Calculated properties

Ti5Si4 in Pnma, orthorhombic by r²SCAN → ΔH_f -0.8 eV per atom [experiment: Ti5Si4 (P41212): formation enthalpy = -707 kJ/mol (direct reaction calorimetry)]
Ruddlesden-Popper Ba2PbO4 in I4/mmm by r²SCAN → ΔH_f -2.2 eV per atom
titanium diantimonide in I4/mcm, tetragonal by r2SCAN+rVV10 → ΔH_f -0.5 eV per atom
RbAlTi3O8 in Cm, monoclinic by r²SCAN → ΔH_f -3.2 eV per atom
ordered BTe0.0625Se0.9375 in Cm, monoclinic by r2SCAN+D4 → ΔH_f -0.2 eV per atom
Y7In3N2 in I4/mmm, tetragonal by r2SCAN+rVV10 → ΔH_f -1.1 eV per atom
YBrF2 in R-3m, rhombohedral by r²SCAN → ΔH_f -3.7 eV per atom
CuIn2AsTe2 in I-4m2 by r2SCAN+rVV10 → ΔH_f -0.3 eV per atom
Li3GdBr6 in C2, monoclinic by r2SCAN+rVV10 → ΔH_f -1.9 eV per atom
thallium tetrachloroaurate in C2/c, monoclinic by r2SCAN+rVV10 → ΔH_f -0.8 eV per atom
CaLaGaMoO6 in Pc, monoclinic by r2SCAN+U → ΔH_f -2.8 eV per atom
NbV3C2 in Imma, orthorhombic by r2SCAN+rVV10 → ΔH_f -0.5 eV per atom